Q: What does r2SCANh give for Sn3NaK3Se8 (P4/nbm, no. 125) (on the r2SCAN+rVV10 structure)?
A: The computed min. direct gap is 2.43 eV.

In the lab, Al2SrO4 (P21) shows an optical gap of 6.5 eV (onset of fundamental absorption in VUV spectra).
Q: What does HISS give for Al2SrO4 (P21, no. 4) (on the r2SCAN structure)?
A: The computed min. direct gap is 6.98 eV.